compound & space group & system & measured & theory & remark & result \\
\hline
Nb1 Pt1 S2 Se2 & #187 & - & - & DFT-LDA & - & electronic density of states near the Fermi level (within about 0.2 eV) 0.665 states/eV per atom \\
Ba1 Ga2 H2 & #164 & uniaxially strained by +3% along [0001] & - & DFT (PBEsol) & - & frequency of the lowest Γ-point optical mode (negative values denote imaginary frequencies) 95.44 cm-1 \\
Li2 Mg1 S4 Si1 & #31 & - & - & DFT (PBE) & - & G_VRH 18.18 GPa; Hill-averaged Young's modulus 47.55 GPa; Voigt-Reuss-Hill Poisson ratio ν_VRH 0.308; polycrystalline longitudinal elastic wave velocity v_l 5.769 km/s; polycrystalline shear wave velocity 3.038 km/s \\
ordered MoS₀.₅SeTe₀.₅ & #156 & (0001) plane strained biaxially by +1.6% & - & DFT-LDA & - & V/N 20 Å3/atom \\
La1 O3 Sc1 & #161 & - & La1 O3 Sc1 (Pnma): volume 13.31 Å³/atom (diffraction) & PET-MAD-S 1.6 (machine-learned potential) & - & V/N 13 Å3/atom \\
N2 Ti1 W3 & #44 & - & - & PET-OMat-S (machine-learned potential) & without LO-TO splitting & highest-frequency Γ mode without LO–TO splitting 564 cm-1 \\
S1 Se5 Sn2 Ti1 & #156 & - & - & PET-OMat-S+D3(BJ) (machine-learned potential) & - & C44 10.20 GPa; Voigt-Reuss-Hill Poisson ratio ν_VRH 0.265 \\
15R-SiC & - & (0001) plane strained biaxially by -1% & unstrained SiC (15R, R3m): static permittivity 9.7 (in the basal plane) & r2SCAN meta-GGA & - & static dielectric constant 10 \\
C1 Rh3 Y1 & #221 & uniaxially strained by +1.5% along [111] & - & DFT (PBE) & - & V/N 15 Å3/atom \\
Ge1 O8 Zr3 & #12 & - & - & PBE+rVV10L & - & E_form -3.0 eV/atom \\
C1 Ta1 & #189 & - & C1 Ta1 (phase not stated): formation enthalpy -144.1 kJ/mol (single crystal, 298.15 K, extrapolated to x = 1 from C1 Ta1_x data, oxygen bomb calorimetry) & PW91 & doubtful: it includes the strain energy of another functional's geometry & E_form -0.2 eV/atom \\
S1 Se1 Zr1 & - & 2D form & - & DFT (PBE) & - & ionization potential (IP) 5.8 eV \\